Simulation summary

Crystal  Space group  Method  V/N [Å3/atom]  measured
gamma-manganese oxyhydroxide  -  r²SCAN+U  8.4  volume 8.45 Å³/atom (diffraction)
CuVI3  P63/m  DFT (r2SCAN)  31.1  -
Tl3InCl6  R-3  HSEsol  31.2  -
RbFeO2  Pna21  r²SCAN+U  17.2  RbFeO2 (Pbca): volume 16.86 Å³/atom (298 K, diffraction)
cobalt pyroarsenate (Co2As2O7)  Cm  r²SCAN+U  11.9  Co2As2O7 (P-1): volume 11.81 Å³/atom (295 K, diffraction)
SrY2S4  Pnma  r²SCANh  24.6  -
Fe3NiBeSi3  R3  DFT (r2SCAN)  10.7  -
CsKPdAs2  Cmcm  HSEsol  29.5  -
Zr4Ti5Al3  P-6m2  DFT (r2SCAN)  18.9  -
Sc3Sn2  Pnma  DFT (r2SCAN)  24.9  -
magnesium indium sulfide (MgIn2S4)  Fd-3m  DFT (r2SCAN)  22.5  volume 21.80 Å³/atom (diffraction)
La3N2Br3  C2/m  hybrid DFT (HSE06)  28.5  -
K3SbSe3  R3c  DFT (r2SCAN)  33.6  K3SbSe3 (P213): volume 33.51 Å³/atom (diffraction)
CrVMoO6  Cmmm  r²SCAN+U  10.3  -
CrTi2O5  P-1  r²SCAN+U  10.6  CrTi2O5 (C2/c): volume 10.37 Å³/atom (diffraction)
rhombohedral perovskite lanthanum manganite  -  DFT (PBE)  12.2  volume 11.60 Å³/atom (diffraction)